First-principles data

According to r2SCANh, V2In2O7 (C2/m, monoclinic) has a calculated direct band gap of 1.43 eV, a density ρ of 5.07 g cm⁻³ and a ΔE vs. competing phases of 28 meV atom⁻¹.
At the hybrid DFT (HSE06) level, ilmenite SnZnO3 shows a calculated direct band gap of 3.44 eV. As measured, it has an optical gap of 3.7 eV (at an unstated temperature, by optical absorption).
At the hybrid DFT (HSE06) level, TcSi23O48 (P1, triclinic) shows a calculated direct band gap of 2.85 eV.
According to hybrid DFT (HSE06), Hf3SiO8 (I-42m, tetragonal) has a calculated direct band gap of 6.57 eV.
At the hybrid DFT (HSE06) level, foordite Nb2SnO6 shows a calculated direct band gap of 2.77 eV, a calculated band gap in the presence of spin-orbit coupling of 2.65 eV, a density ρ of 5.69 g cm⁻³ and a ΔE vs. competing phases of -7 meV atom⁻¹. As measured, it has an optical gap of 2.3 eV (powder, diffuse reflectance).
At the hybrid DFT (HSE06) level, Ba3Sn2O7 (I4/mmm) shows a calculated direct band gap of 3.95 eV.
According to hybrid DFT (HSE06), In2Li2GeSe6 (Cc, monoclinic) has a calculated direct band gap of 2.16 eV and a calculated band gap in the presence of spin-orbit coupling of 2.08 eV. In the lab, it shows a band gap of 2.3 eV and a band gap of 2.3 eV (powder).
According to hybrid DFT (HSE06), SiTe (Cmc21) has a calculated direct band gap of 1.04 eV and a calculated band gap in the presence of spin-orbit coupling of 0.91 eV. In the lab, SiTe (amorphous) shows an optical gap of 1.24 eV (mobility edge to mobility edge transition, pump-probe reflectivity).
According to hybrid DFT (HSE06), Ta2Sr3O8 (C2/c, monoclinic) has a calculated direct band gap of 5.62 eV.
According to hybrid DFT (HSE06), Bi6MoO12 (R-3) has a calculated direct band gap of 2.98 eV and a calculated band gap in the presence of spin-orbit coupling of 2.44 eV.
According to hybrid DFT (HSE06), SnZrF6 (R-3, rhombohedral) has a calculated direct band gap of 5.62 eV and a calculated band gap in the presence of spin-orbit coupling of 5.54 eV.
At the hybrid DFT (HSE06) level, TaDy3O7 (C2221, orthorhombic) (remark: 4f levels left out) shows a calculated direct band gap of 5.36 eV and a calculated band gap in the presence of spin-orbit coupling of 5.02 eV.
At the hybrid DFT (HSE06) level, spinel Ni2GeO4 shows a calculated direct band gap of 3.88 eV and a calculated band gap in the presence of spin-orbit coupling of 3.87 eV.
According to hybrid DFT (HSE06), Bi4SiSe7 (P-3m1, trigonal) has a calculated direct band gap of 0.80 eV.
At the hybrid DFT (HSE06) level, γ-Ca2SiO4 (Pnma, orthorhombic) shows a calculated direct band gap of 6.06 eV, a density ρ of 2.97 g cm⁻³ and a ΔE vs. competing phases of -35 meV atom⁻¹. Experimentally, it has a density of 2.965 g/cm³ (γ, 298 K).
According to hybrid DFT (HSE06), ordered Ga0.5Al0.5N (P3m1, trigonal) has a calculated direct band gap of 4.21 eV.
According to hybrid DFT (HSE06), Ca2Ta2O7 (P21) has a calculated direct band gap of 4.94 eV and a calculated band gap in the presence of spin-orbit coupling of 4.88 eV.
According to hybrid DFT (HSE06), Sr2TaN3 (C2/c) has a calculated direct band gap of 3.56 eV.
At the hybrid DFT (HSE06) level, Mo11Hf6PdO48 (Cm, monoclinic) shows a calculated direct band gap of 2.36 eV.
According to hybrid DFT (HSE06), MgRb2GeTe4 (I-42m, tetragonal) has a calculated direct band gap of 1.72 eV and a calculated band gap in the presence of spin-orbit coupling of 1.35 eV.
According to HSE06+D3, BeHgS2 (I-42d, tetragonal) has a calculated direct band gap of 2.65 eV, a calculated band gap in the presence of spin-orbit coupling of 2.64 eV, a density ρ of 6.19 g cm⁻³ and a ΔE vs. competing phases of 27 meV atom⁻¹.
According to hybrid DFT (HSE06), Ga2MgSiN4 (Pmn21, orthorhombic) has a calculated direct band gap of 4.54 eV, a calculated band gap in the presence of spin-orbit coupling of 4.46 eV, a density ρ of 4.69 g cm⁻³ and a ΔE vs. competing phases of 5 meV atom⁻¹.
At the hybrid DFT (HSE06) level, CuGeAsS (Pmn21, orthorhombic) shows a calculated direct band gap of 0.99 eV.
At the hybrid DFT (HSE06) level, RhSbAs (P21/c, monoclinic) shows a calculated direct band gap of 0.75 eV. As measured, RhSbAs (P21/c) has a band gap of 0.4 eV (ceramic, 300 to 500 K, thermal gap, approximate, resistivity vs temperature).